Computed values

[PET-OMat-S (machine-learned potential)] LaNi2Si (R-3m): formation energy from the elements = -0.66 eV per atom
[PBE] monoclinic Fe2CoNiB4 (Pm), -2% biaxial strain in the (001) plane: longest Fe–X distance (X = first-shell neighbor) = 2.146 Å, ε_⊥ (normal to the (001) plane) = 2.595 %
[PBEsol] Hf2ZrS3Se3, two-dimensional crystal, +2% uniaxial strain along a shortest lattice vector: in-plane strain perpendicular to the loading direction = -0.393 %
[PBE] monoclinic InGaAlP3 (Cm): minimum first-shell distance around Ga = 2.384 Å, longest Ga–X distance (X = first-shell neighbor) = 2.409 Å
[PET-OMat-S (machine-learned potential)] tetragonal Cd3SnS2Te2 (P4/mmm): lowest optical-branch frequency at the BZ center (negative for an imaginary mode) = -113.2 1/cm
[PBEsol] orthorhombic AlTaO4 (Cmc21): average volume per atom = 11.9 Å3/atom [measured: AlTaO4 (C2/m): volume 11.73 Å³/atom (diffraction)]
[rev-vdW-DF2] monoclinic AlBN2 (C2/m): average volume per atom = 11.2 Å3/atom
[rigid-ion Morse (force field)] geikielite (MgTiO3), -1% biaxial strain in the (0001) plane: average volume per atom = 10.4 Å3/atom [measured: unstrained MgTiO3 (R-3): volume 10.25 Å³/atom (diffraction)]
[MACE-MPA-0 (machine-learned potential)] trigonal AgCu2In (P3m1): lowest optical-branch frequency at the BZ center (negative for an imaginary mode) = 48.92 1/cm
[LDA] V2W3C2N3 (Pm), on the lattice of Nb2W3C2N3: D(E) averaged from about 0.2 eV below to about 0.2 eV above E_F = 0.223 states/eV per atom
[PBE] orthorhombic InGa3As2Sb2 (Cmm2), -1% biaxial strain in the (001) plane: lowest optical-branch frequency at the BZ center (negative for an imaginary mode) = 49.27 1/cm
[r²SCAN] orthorhombic Ba2SnTiO6 (Amm2), +1.5% uniaxial strain along [001] (remark: doubtful): harmonic mean of the directional hole effective masses = 1.186 m₀
[PBE] AgNi3InBi (P-6m2): formation energy from the elements = 0.23 eV per atom
[PBE] cubic ordered Ge0.5Si0.5O2 (F-43m), at 5 GPa: lattice parameter a = 7.630 Å, crystallographic density D_x = 2.463 g/cm3, mean nearest-neighbor separation = 1.616 Å
[r²SCAN] monoclinic HfZr5N6 (C2/m), +1% biaxial strain in the (100) plane: D(E) averaged from about 0.4 eV below to about 0.4 eV above E_F = 0.299 states/eV per atom
[PBE] rhombohedral CaTi4S8 (R-3m), -2% uniaxial strain along [11-20]: computed E_gap = 0.00 eV
[PET-OMat-S (machine-learned potential)] rhombohedral Sc2CoFeO6 (R3) (remark: without LO-TO splitting): ω_max(Γ) = 623 1/cm
[PBEsol] rhombohedral ordered In0.2Ga0.8Sb (R3m), -1% biaxial strain in the (0001) plane: c-axis lattice parameter = 53.99 Å, crystallographic density D_x = 5.677 g/cm3, mean nearest-neighbor separation = 2.656 Å, minimum first-shell distance around Ga = 2.637 Å, longest Ga–X distance (X = first-shell neighbor) = 2.653 Å, ε_⊥ (normal to the (0001) plane) = 0.508 %
[PBE+D3] InAlO3 (R3c), +4.5% biaxial strain in the (0001) plane (remark: doubtful): harmonic mean of the directional hole effective masses = 2.359 m₀
[optB88-vdW] rhombohedral MoReS4 (R3m), at 1.5 GPa: average volume per atom = 17.9 Å3/atom
[MACE-MPA-0+D3(BJ) (machine-learned potential)] cuprite (Cu2O), -1.5% uniaxial strain along [111]: lowest optical-branch frequency at the BZ center (negative for an imaginary mode) = 49.67 1/cm
[CHGNet 0.3.0+D3(BJ) (machine-learned potential)] tetragonal BiOBr (P4/nmm): average volume per atom = 20.7 Å3/atom [measured: volume 20.64 Å³/atom (diffraction)]
[PBE] rhombohedral ZnSnO3 (R3c), -3.6% biaxial strain in the (0001) plane: computed E_gap = 1.15 eV [measured: unstrained ZnSnO3 (R3c): band gap 3.4 eV]
[PET-OMat-S (machine-learned potential)] cubic Sr2WMoO6 (Fm-3m): longitudinal sound velocity v_l (polycrystalline) = 5.712 km/s, transverse acoustic velocity v_T in polycrystalline form = 2.790 km/s, Debye temperature from elastic constants = 388.8 K